At the HSE06 level, Cs2CuAuI6 (space group I4/mmm, tetragonal) shows a calculated direct band gap of 1.29 eV.
According to PBE, rubidium perchlorate (RbClO4) (space group F-43m, cubic) has a calculated direct band gap of 5.14 eV.
At the r2SCAN level, Ba2BiF (space group I-42d, tetragonal) shows a calculated direct band gap of 0.63 eV.
According to HSE06, Tl2GeTe2 (space group R-3m) has a calculated direct band gap of 0.69 eV.
According to r2SCAN+rVV10, B1 barium oxide has a calculated direct band gap of 2.27 eV. In the lab, it shows a smallest direct gap of 3.98 eV (NaCl type, single crystal, 2 K, direct gap at X point).
At the HSE06 level, Na2AgAuS2 (space group C2/c, monoclinic) shows a calculated direct band gap of 3.08 eV.
According to r2SCAN+U, LiVO2F2 (space group P2_1/c, monoclinic) has a calculated direct band gap of 2.74 eV.
According to HSE06, Cs3AuPbGe3 (space group Pmm2) has a calculated direct band gap of 1.09 eV.
At the r2SCANh level, Ba2RhNbO6 (space group Fm-3m, cubic) shows a calculated direct band gap of 2.39 eV, a crystal density of 7.14 g/cm^3 and an E_compound − E_competing phases of 10 meV/atom.
At the HSE06 level, cesium auride (CsAu) (space group Fm-3m, cubic) shows a calculated direct band gap of 2.50 eV.
At the PBE level, Ba2Y2Sc4O11 (space group Amm2, orthorhombic) shows a calculated direct band gap of 3.36 eV.
According to HSE06, RbLaO2 (space group R-3m, rhombohedral) has a calculated direct band gap of 4.86 eV.
According to HSE06, LiAu2Cl3 (space group C222_1, orthorhombic) has a calculated direct band gap of 3.36 eV, a crystal density of 5.13 g/cm^3 and an E_compound − E_competing phases of 25 meV/atom.
At the HSE06+D3 level, RaMgGeTe4 (space group I-4, tetragonal) shows a calculated direct band gap of 0.86 eV, a crystal density of 5.58 g/cm^3 and an E_compound − E_competing phases of 57 meV/atom.
According to HSE06, Rb2TiSb2S6 (space group R-3, rhombohedral) has a calculated direct band gap of 1.82 eV.
According to r2SCAN, NiFe2VO6 (space group P2_1, monoclinic) has a calculated direct band gap of 0.73 eV.
At the HSE06 level, CsH4 (space group P6_3/m, hexagonal) shows a calculated direct band gap of 3.48 eV.
At the HSE06 level, K7Au2O3I3 (space group Amm2, orthorhombic) shows a calculated direct band gap of 3.27 eV.
According to r2SCANh, SrAlGeH (space group P3m1, trigonal) has a calculated direct band gap of 1.98 eV, a crystal density of 4.04 g/cm^3 and an E_compound − E_competing phases of -61 meV/atom.
At the r2SCANh level, LiBeB3N4 (space group Pm, monoclinic) shows a calculated direct band gap of 5.16 eV, a crystal density of 1.97 g/cm^3 and an E_compound − E_competing phases of 30 meV/atom.
At the HSE06 level, lithium hydrosulfide (LiHS) (space group P4_122, tetragonal) shows a calculated direct band gap of 4.60 eV.
According to HSE06, silver indium sulfide (AgInS2) (space group R-3m, rhombohedral) has a calculated direct band gap of 1.04 eV, a crystal density of 5.93 g/cm^3 and an E_compound − E_competing phases of 92 meV/atom. When AgInS2 (chalcopyrite, I-42d) is measured, the band gap is 1.87 eV (300 K). When AgInS2 (laforetite, I-42d) is measured, the density is 4.92 g/cm³ (given as specific gravity).
At the HSE06 level, magnesium thioaluminate (MgAl2S4) (space group Pmn2_1, orthorhombic) shows a calculated direct band gap of 4.27 eV. As measured, MgAl2S4 (Pnma) has an optical gap of 4.33 eV (at 13 K, by optical absorption, on a single crystal).
According to HSE06, CsNaH2 (space group Cmcm, orthorhombic) has a calculated direct band gap of 4.43 eV.